- NaC9H7O7 (space group P-1, triclinic), [001] axis strained by -1.5%, remaining dimensions unchanged: r²SCAN+D3(BJ) minimum optical phonon frequency ω_min at the Γ point (imaginary modes negative) 55.88 cm-1, average high-frequency dielectric constant 2.709, long-wavelength index of refraction (isotropic average) 1.646
- CBrN (space group R3m, rhombohedral): SevenNet-0+D3(BJ) (machine-learned potential) bulk modulus K 13 GPa
- Ti2Co5NiAl4 (space group I4/mmm), +0.5% uniaxial strain along [001]: SevenNet-0 (machine-learned potential) strain energy per atom 0.107 meV atom⁻¹, uniaxial stress (tension positive) 0.547 GPa
- GaNbO4 (space group C2/m), -0.75% uniaxial strain along [100]: r²SCAN strain energy per atom 0.446 meV atom⁻¹, uniaxial stress (tension positive) -1.298 GPa
- ZrSn3Se8 (space group P-3m1, trigonal): LDA (remark: doubtful: it includes the strain energy of another functional's geometry) heat of formation -0.52 eV atom⁻¹
- CsGaCl3 (space group Pm-3m, cubic): LDA isotropic Poisson ratio (VRH) 0.297, polycrystalline longitudinal sound velocity 4.080 km s⁻¹, S-wave velocity of the polycrystalline material 2.194 km s⁻¹, Debye temperature derived from elastic moduli 248.2 K
- ZrTi2Se6 (space group P-31m, trigonal), cell parameters taken from ZrSn2Se6: r²SCAN+D3(BJ) calculated bandgap 0.40 eV
- PbRu2S6 (space group P-31m, trigonal), under 6 GPa pressure: PBEsol+DMFT max. long-lived d moment (PM state) 0.000 μB, instantaneous d-shell moment (maximum over sites) 1.356 μB
- Sr2CaMgCl8 (space group Pmmm, orthorhombic): r²SCAN cell volume per atom 29.2 A^3/atom
- TiPd2O6 (space group P-31m, trigonal): HSE06 bulk modulus K 241 GPa
- YV2Ru3 (space group P4/mmm, tetragonal), under 3 GPa pressure: LDA density of states within about 0.2 eV of the Fermi energy 0.868 states/eV per atom
- orthorhombic perovskite barium titanate, sheared by +3.6% between the [001] and [010] axes: WC calculated direct band gap 2.680 eV; vs experiment: unstrained BaTiO3 (P4mm): smallest direct gap 3.05 eV (298 K, optical absorption)
- In2Ga3P2Sb3 (space group R3m, rhombohedral): HSE06 calculated bandgap 0.00 eV
- CClN (space group Imm2, orthorhombic): rVV10 calculated bandgap 4.93 eV
- In3AlAs2Sb2 (space group Amm2): PET-OMat-S (machine-learned potential) minimum optical phonon frequency ω_min at the Γ point (imaginary modes negative) 35.23 cm-1
- VWFe2Co8 (space group P-4m2, tetragonal): MACE-MPA-0 (machine-learned potential) bulk modulus K 234 GPa
- TiHg (space group P4/nmm, tetragonal): r²SCAN+SOC net magnetic moment μ 0.25 μ_B/atom
- GaAlP2 (space group P3m1, trigonal), +2% equibiaxial strain in (0001): GFN1-xTB (tight binding) cell volume per atom 22.6 A^3/atom
- gallium (Ga) (space group R-3m, rhombohedral), -1.5% equibiaxial strain in (0001): HSE06 density of states within about 0.4 eV of the Fermi energy 0.146 states/eV per atom
- GdCoGe3 (space group Cmmm, orthorhombic): PBEsol cell volume per atom 17.7 A^3/atom
- NiRu3Co2 (space group Amm2, orthorhombic), +4.5% equibiaxial strain in (100): MGGAC net magnetic moment μ 0.85 μ_B/atom
- Ti8CoZn3 (space group P4/mmm, tetragonal), sheared by +4.5% between the [110] and [001] axes: PBEsol density of states within about 0.4 eV of the Fermi energy 0.907 states/eV per atom, spin polarization near the Fermi level -0.46 %, max. atomic spin moment m_s 0.335 μB, strain energy per atom 9.596 meV atom⁻¹, shear component of the stress tensor 4.595 GPa
- Ni12AlSi3 (space group P4/mmm, tetragonal), [001] axis strained by +4.5%, remaining dimensions unchanged: PBEsol density of states within about 0.4 eV of the Fermi energy 0.864 states/eV per atom, strain energy per atom 20.43 meV atom⁻¹, uniaxial stress (tension positive) 13.41 GPa
- YRh2B2C (space group I4/mmm, tetragonal): r²SCAN density of states within about 0.2 eV of the Fermi energy 0.321 states/eV per atom
- Co5NiIn6 (space group Cmmm, orthorhombic): PBEsol+DMFT max. long-lived d moment (PM state) 0.479 μB, instantaneous d-shell moment (maximum over sites) 1.434 μB, QP mass enhancement 1.894
- Pt2Ni (space group P-3m1, trigonal): SOGGA11 reflectance at 589 nm 72.26 %, index of refraction at 589 nm 2.222, imaginary refractive index (589 nm) 4.654, index of refraction at 193 nm 1.512, imaginary refractive index (193 nm) 1.383
- α-NbPt3, +1% equibiaxial strain in (100): r²SCAN unit-cell parameter a 4.551 Å, lattice parameter b 5.628 Å, cell length c 4.948 Å, density ρ 17.77 g/cm^3, mean nearest-neighbour distance 2.784 Å, d_min(Pt–first shell) 2.764 Å; vs experiment: NbPt3 (Pmmn): a = 4.564, b = 5.534 Å (cell quoted from ICSD 645212, on the paper's own axes)
- CsVAs2O7 (space group C2, monoclinic): PBEsol (remark: doubtful: the gap is so narrow that the bands may be crossed or inverted) calculated bandgap 0.13 eV
- GaSe2 (space group P1, triclinic), +2.4% uniaxial strain parallel to [100]: PET-OMat-S (machine-learned potential) cell volume per atom 27.7 A^3/atom
- Sr6N2BiSb (space group Fm-3m, cubic): r²SCAN electron band mass 0.22 m₀
- SrMg4O5 (space group C2/m, monoclinic), biaxially strained by +4.5% in the (001) plane, cell otherwise fixed: PET-OMat-S (machine-learned potential) strain energy per atom 36.66 meV atom⁻¹, average in-plane stress (σ_xx + σ_yy)/2 (tensile > 0) 9.968 GPa
- C20H16Br2 (space group P-1, triclinic): HSE06+D3 calculated direct band gap 4.335 eV